Simulation summary

crystal & symmetry & measured & method & shear modulus [GPa] & E [GPa] \\
\hline
tetragonal GaYZr2 & P4/mmm, tetragonal & - & r2SCAN+rVV10 & 44 & 112 \\
cubic AlP15Tb16 & Im-3m, cubic & - & GGA-PBEsol & 52 & 130 \\
Ba3Zr2O7 & I4/mmm & - & r2SCAN+rVV10 & 72 & 183 \\
rhombohedral CoFe4Ge2 & R-3m, rhombohedral & - & r²SCAN & 64 & 167 \\
orthorhombic GeHo3Te2 & Fddd, orthorhombic & - & r2SCAN+rVV10 & 45 & 111 \\
Ruddlesden-Popper Hf2O7Sr3 & Cmc21, orthorhombic & - & r²SCAN & 72 & 185 \\
K2Pt2Sn & C2/c & - & r2SCAN+rVV10 & 20 & 53 \\
tetragonal GaRh2Ta & I4/mmm, tetragonal & - & r²SCAN & 84 & 226 \\
orthorhombic OS8 & Pca21, orthorhombic & - & r²SCAN & 4 & 10 \\
monoclinic FeGe4Y2 & P21, monoclinic & - & r²SCAN & 51 & 128 \\
orthorhombic C3Ca3Cl2 & Cmcm, orthorhombic & - & r²SCAN & 27 & 71 \\
rhombohedral N8Y5Zr3 & R-3m, rhombohedral & - & r²SCAN & 148 & 358 \\
Cu & - & shear modulus 44 GPa (approximate), Young's modulus 130 GPa (fcc, 298 K) & r²SCAN & 58 & 154 \\
monoclinic B16Ni7O32Zn & C2, monoclinic & - & r2SCAN+U & 119 & 300 \\
ZrAu & P4/mmm & - & r²SCAN & 40 & 108 \\
tetragonal CdMgSe4Zn2 & I-42m, tetragonal & - & r2SCAN+rVV10 & 21 & 56 \\
tetragonal Ag8Au & I4/mmm, tetragonal & - & r2SCAN+rVV10 & 33 & 91 \\
monoclinic BiK3O4 & P2/c, monoclinic & - & r²SCAN & 23 & 60 \\
Al2GeSe & P-4m2 & - & r2SCAN+rVV10 & 37 & 93 \\
orthorhombic ReSc3Si3 & Pnma, orthorhombic & - & r²SCAN & 80 & 198 \\
Zn2SiTe4 & I-42m & - & r²SCAN & 20 & 50 \\
Ba6Y2Al4O15 & P2/c & Ba6Y2Al4O15 (phase not stated): shear modulus 52.9 GPa (ceramic), Young's modulus 132.7 GPa (ceramic) & r²SCAN & 59 & 150 \\
CaBi4O9 & Cmc21 & - & r²SCAN & 54 & 128 \\
trigonal Fe3Si2V & P-3m1, trigonal & - & r²SCAN & 143 & 357 \\
cubic ReTa2Tc & Fm-3m, cubic & - & r²SCAN & 147 & 377 \\
tetragonal Bi2Eu4O & I4/mmm, tetragonal & - & r²SCAN & 29 & 71 \\
trigonal Bi4Pt3Te2 & P3, trigonal & - & r2SCAN+rVV10 & 40 & 105 \\
orthorhombic As2Sc3Se & Immm, orthorhombic & - & GGA-PBEsol & 61 & 149 \\
cubic RhTi7 & Im-3m, cubic & - & r²SCAN & 41 & 111 \\
triclinic BaEuNbNdO6 & P-1, triclinic & - & r²SCAN & 61 & 158 \\
C15 Laves phase TaV2 & - & shear modulus 47.8 GPa (10 K, resonant ultrasound spectroscopy); TaV2 (alloy, Im-3m): Young's modulus 143.8 GPa (295 K, resonant ultrasound spectroscopy) & LDA & 37 & 104 \\
tetragonal Sc5SiTe4 & I4/m, tetragonal & - & r2SCAN+rVV10 & 40 & 99 \\